[r2SCAN+rVV10] Sr₂EuI₆ in C2/m: electron mass parallel to the b-axis = 0.40 m0, effective mass of electrons at an angle of 3° to the normal of the ab plane = 0.68 m0, conduction-band effective mass at 3° from the a axis = 1.3 m0
[r²SCAN] Ba₂Ga₇Ge in P4̄m2: reflectivity at 450 nm = 61 %, reflectivity at 550 nm = 59 %, reflectivity at 633 nm = 58 %, reflectivity at 650 nm = 58 %
[r²SCAN] Cu₂Au₄AlSb in R3̄m (remark: elastically unstable): C11 = 179 GPa, C12 = 103 GPa, C13 = 90.5 GPa, C33 = 106 GPa, C44 = 11.7 GPa, C14 = -22.8 GPa
[r2SCAN+U] Sr₂CoSbO₆ in I4/mmm: electron effective mass = 9.50 m0
[HSE06] Sr₂PbSnSe₄ in P2/m: calculated minimum direct energy gap = 1.77 eV, calculated energy gap including spin-orbit interaction = 1.53 eV, calculated smallest same-k valence-to-conduction gap with SOC = 1.53 eV
[r²SCAN] La₂Ni₄SbP₃ in P4̄m2: C11 = 182 GPa, C12 = 100 GPa, C13 = 101 GPa, C33 = 202 GPa, C44 = 70.2 GPa, C66 = 56.8 GPa
[r2SCAN+U shifted to the HSE06 gap] Na2Ni5O10 in P-1: calculated E_onset − E_g = 0.03 eV, photon energy at which the direct absorption coefficient reaches 10 μm⁻¹ = 2.05 eV, ideal solar conversion efficiency of a 0.5 micron thick PV cell without phonon-assisted absorption = 22.7 %
[r2SCAN+rVV10] Cu₂CdSnTe₂S₂ in Fmm2: bulk modulus B = 61 GPa
[r²SCAN] Ca₂NiAu₃Al₄ in P4̄m2: C11 = 124 GPa, C12 = 56.7 GPa, C13 = 82.0 GPa, C33 = 130 GPa, C44 = 24.7 GPa, C66 = 26.3 GPa
[r2SCAN+rVV10] BaUCuAs₃ in Cmcm: centroid of the occupied Cu 3d PDOS (E_VBM = 0) = -2.93 eV, 4s orbital population per As atom (occupied states) = 1.6, centroid of the occupied As 4s PDOS (E_VBM = 0) = -10.17 eV, 4p orbital population per As atom (occupied states) = 3.8, centroid of the occupied As 4p PDOS (E_VBM = 0) = -2.20 eV
[r²SCAN] Pd₄Ge in Cmmm: interband ε_2 at 3 eV = 12, interband ε_2 at 5 eV = 5.9
[HSE06] SrCaSn₂P₂ in P4mm: calculated energy gap including spin-orbit interaction = 0.00 eV
[r²SCAN] La₅ON₄ in Immm: 5d orbital population per La atom (occupied states) = 1.4, occupied La 5d band center relative to the Fermi level = -2.64 eV, 4f orbital population per La atom (occupied states) = 0.2, occupied La 4f band center relative to the Fermi level = -2.37 eV, 2p orbital population per O atom (occupied states) = 4.8, occupied O 2p band center relative to the Fermi level = -4.54 eV
[r²SCAN] Ba₃Zn₄Al₂ in C2/m: hyperbolic bandwidth = 0.00 eV, average interband ε₂ between 800 and 2500 nm = 34
[r²SCAN] Mg₄TiN₄ in P1̄: C11 = 254 GPa, C12 = 60.3 GPa, C13 = 82.8 GPa, C22 = 266 GPa, C23 = 64.9 GPa, C33 = 255 GPa
[r²SCAN] NiZn₂ in P4/mmm: shortest Ni–Zn distance = 2.43 Å
[r2SCAN+rVV10] TlAgCu₂Br₄ in I222: heat of formation = -0.47 eV/atom
[r²SCAN] LaRh₃PtB in P6/mmm: unscreened Drude plasma frequency ħω_p = 3.79 eV, lowest of the three principal unscreened plasma energies = 3.10 eV, lowest bulk plasmon energy = 9.84 eV, opaque-surface solar absorptance α_sol = 39 %, VLT (10 nm film) = 19 %, hyperbolic bandwidth = 0.00 eV
[r²SCAN] Mg₂Co₃Ga in P6₃/mmc: 400–700 nm absorption cross section per volume of a sphere in water in the small-particle limit = 19 μm²/μm³, 700–1350 nm absorption cross section per volume of a sphere in water in the small-particle limit = 4.4 μm²/μm³
[GW (G₀W₀@r2SCAN)] GeSbTe₃ in R3̄: calculated minimum direct energy gap = 0.58 eV, QP weight at the VBM = 0.75, spectral weight of the quasiparticle peak at the CBM = 0.76, calculated energy gap including spin-orbit interaction = 0.41 eV, calculated smallest same-k valence-to-conduction gap with SOC = 0.41 eV
[r²SCAN] monoclinic Gd2O3 in C2/m: m_h* (3° from c) = 1.4 m0, hole effective mass along b = 4.5 m0, valence-band hole effective mass at an angle of 3° to the reciprocal axis a* = 18 m0
[r2SCAN+rVV10 shifted to the HSE06 gap] γ-PdCl2 in P21/c: n_b(589 nm) = 2.29, refractive index along a* (λ = 589 nm) = 2.31, refractive index at 589 nm for light polarized along c = 2.89; vs expt.: refractive index 2.04 (monoclinic, at 589 nm, middle principal value), refractive index 1.75 (monoclinic, at 589 nm, least principal value)
[r2SCAN+rVV10] Na2TiSb2Se6 in C2/m: density of states effective mass for electrons = 7.6 m0, effective density of states in the conduction band at 300 K = 5.3e+20 per cm³, energy separation to the next conduction band = 0.00 eV, hole effective mass m_h* = 0.20 m0, hole density-of-states effective mass = 0.64 m0, valence-band effective DOS at 300 K = 1.3e+19 per cm³
[r²SCAN] Ca2Pt6BP in Pmmn: hyperbolic bandwidth = 0.00 eV, average interband ε₂ between 800 and 2500 nm = 40
[r2SCAN+rVV10] Ca₂LaSb₂ in P3̄m1: 5d orbital population per La atom (occupied states) = 2.2, 4f orbital population per La atom (occupied states) = 0.1, occupied La 4f band center relative to the Fermi level = -1.97 eV, 5s orbital population per Sb atom (occupied states) = 1.6, occupied Sb 5s band center relative to the Fermi level = -9.55 eV, 5p orbital population per Sb atom (occupied states) = 4.5
[r²SCAN] Zr₂CuAs in P2₁/m: reflectivity at 450 nm = 42 %, reflectivity at 550 nm = 43 %, reflectivity at 633 nm = 42 %, reflectivity at 650 nm = 42 %
[r²SCAN] Sr₂ZnMoO₆ in P2₁/c: average volume per atom = 12.4 Å³ per atom; vs expt.: Sr2ZnMoO6 (I4/m): volume 12.46 Å³/atom (diffraction)
[r2SCAN+rVV10] Tl₄SnS₄ in P2₁/c: density of states effective mass for electrons = 1.5 m0, effective density of states in the conduction band at 300 K = 4.7e+19 per cm³, energy separation to the next conduction band = 0.00 eV, hole effective mass m_h* = 1.6 m0, hole density-of-states effective mass = 3.2 m0, valence-band effective DOS at 300 K = 1.5e+20 per cm³
[r2SCAN+U] CuMnRhO6 in C2/c: average volume per atom = 10.1 Å³ per atom
[r²SCAN] Sr₃CdPtO₆ in R3̄c: electron effective mass = 0.56 m0
[r2SCAN+U] U₂ClF₆ in C2/m: spin splitting between the valence band edges = 3.17 eV, opposite-spin CBM relative to the overall CBM = 2.19 eV
[r²SCAN] Sc₁₂Cu₆Sn in Im3̄: principal component of the electric field gradient at the scandium site = -1.81 ×10²¹ V/m², Sc quadrupolar asymmetry parameter η_Q = 0.08, magnitude of the Sc quadrupole coupling constant = 9.63 MHz, highest nuclear quadrupole resonance frequency of scandium = 2.06 MHz, principal component of the electric field gradient at the copper site = 6.78 ×10²¹ V/m², Cu quadrupolar asymmetry parameter η_Q = 0.96